Computed values

As measured, IrSn4 (I41/acd) has a volume of 22.66 Å³/atom (diffraction).
Task: estimate the r²SCAN result for IrSn4 (P3121).
Answer: cell volume per atom 23 Å3/atom

Q: What does r²SCAN give for La2Pd12Sb7 (P-3)?
A: The cell volume per atom is 20 Å3/atom.

Q: What does r²SCAN give for AlInSr3O6 (R-3c)?
A: The cell volume per atom is 14 Å3/atom.

Q: What does r2SCAN+rVV10 give for C14H16Ag2F6N6O8S2 (C2/m)?
A: The cell volume per atom is 11 Å3/atom.

Q: What does r²SCAN give for YCu4Al2 (I4/mmm)?
A: The cell volume per atom is 15 Å3/atom.

Experiment gives TaYO4 (P2/c) a volume of 12.21 Å³/atom (diffraction).
Task: estimate the r²SCAN result for TaYO4 (P2_1/c).
Answer: cell volume per atom 12 Å3/atom

Task: estimate the r2SCAN+rVV10 result for Cs2ZnC2O6 (R-3m).
Answer: cell volume per atom 15 Å3/atom

Task: estimate the r²SCAN result for Ti2MnPdSb2 (R3m).
Answer: cell volume per atom 19 Å3/atom